Computed values

LaRh₂B₂O (I4/mmm, No. 139), +3% shear strain between [110] and [001] by GGA-PBEsol => theoretical band gap 0.00 eV
B₂AsN (P4̄m2, No. 115), +0.5% biaxial strain in the (001) plane by r²SCAN => theoretical band gap 0.18 eV
LaIr₂SiAs (I4mm, No. 107) by HSE => theoretical band gap 0.00 eV
LaMgZn2Al2 (P-3m1) by GAM (remark: doubtful: it relaxed to a cell whose proportions differ from the given one's by over 8%) => theoretical band gap 0.00 eV
In₄AsPSb₂ (I4̄, No. 82) by SOGGA => theoretical band gap 0.00 eV
NiS₂ (nickel disulfide) (Pa3̄, No. 205), on the lattice of AgS2 by DFT-LDA => theoretical band gap 0.00 eV [lab value: unstrained NiS2 (vaesite, Pa-3): band gap = 0.27 eV (300 K, approximate value)]
K₂PdCl₄ (potassium tetrachloropalladate(II)) (P4/mmm, No. 123) by HSEsol => theoretical band gap 3.08 eV [lab value: optical gap = 1.83 eV (single crystal, 8 K, optical absorption)]
Si7C (Pmm2) by HSE => theoretical band gap 0.21 eV
Rb₂BaThTe₄ (P2/m, No. 10) by HISS => theoretical band gap 2.17 eV
MgRuPd2 (P4/mmm) by MS1 => theoretical band gap 0.00 eV
CsHSe (I4mm, No. 107) by HSEsol => theoretical band gap 3.41 eV
ordered MgS₀.₅Se₀.₅ (R3̄m, No. 166), +1% biaxial strain in the (0001) plane, other dimensions held by GW (G0W0@PBE) => theoretical band gap 3.27 eV
BaSrLa₂Zn₄Si₄ (C2/m, No. 12) by DFT-LDA => theoretical band gap 0.00 eV
HgCd₂SSe₂ (P3m1, No. 156) by MS-B86bl (remark: doubtful: the gap is so narrow that the bands may be crossed or inverted) => theoretical band gap 0.13 eV
RuPd₃ (Pm3̄m, No. 221) by BEEF-vdW => theoretical band gap 0.00 eV
WO₃ (tungsten trioxide) (P4/nmm, No. 129), -2.4% biaxial strain in the (100) plane by RS-DDH => theoretical band gap 1.88 eV [lab value: unstrained WO3 (phase not stated): band gap = 2.6 eV (direct)]
α-AuO₂F₆ by PBEsol+SOC => theoretical band gap 0.37 eV
LaInSc₂Te₂ (P4mm, No. 99) by AM05 => theoretical band gap 0.00 eV
NbGa (Cmcm, No. 63), -1.5% biaxial strain in the (010) plane, other dimensions held by TM (remark: doubtful: the cell isn't fully relaxed) => theoretical band gap 0.00 eV
chalcostibite copper antimony disulfide, -2.4% uniaxial strain along [010], other dimensions held by PBEsol+D3(BJ) => theoretical band gap 0.85 eV [lab value: unstrained CuSbS2 (Pnma): band gap = 1.5 eV]
B2PAs (P-4m2), +1.5% biaxial strain in the (100) plane, other dimensions held by TASK => theoretical band gap 1.36 eV
Ti₂PtS₄Se₂ (P3m1, No. 156) by vdW-DF3-opt1 => theoretical band gap 0.00 eV
ZrNiSi (P6₃mc, No. 186), on the lattice of TiNiSi by HSE => theoretical band gap 0.00 eV
NiAs-type magnesium selenide, -0.75% biaxial strain in the (0001) plane by GGA-PBEsol => theoretical band gap 2.38 eV [lab value: unstrained MgSe (zincblende, F-43m): band gap = 4.0 eV]
ordered Mg₀.₂Zn₀.₈O (R3m, No. 160) by r2SCANh => theoretical band gap 2.35 eV [lab value: Mg0.2Zn0.8O (wurtzite, P63mc): band gap = 3.58 eV (film, 300 K, UV-Vis transmittance and reflectance)]
CaRhO₆I (P312, No. 149) by DFT-LDA => theoretical band gap 1.46 eV
RhNi₄Al₅ (P4/mmm, No. 123) by HSE => theoretical band gap 0.00 eV
TiZrSnSe₆ (R3, No. 146), on the lattice of HfZrSnSe6 by r2SCAN+rVV10 (remark: doubtful: the gap is so narrow that the bands may be crossed or inverted) => theoretical band gap 0.11 eV
Cd₃Zn₂SeTe₄ (I4̄m2, No. 119) by HSE => theoretical band gap 1.61 eV
MgAl3 (Pm-3m) by SCAN => theoretical band gap 0.00 eV
CuAu-ordered Ga₀.₅Al₀.₅N by PBEsol+D3(BJ) => theoretical band gap 2.98 eV
bct silicon (I4/mmm, No. 139), -0.75% uniaxial strain along [001] by SCAN0 => theoretical band gap 1.50 eV [lab value: unstrained Si (phase not stated): band gap = 1.1 eV (indirect, bulk)]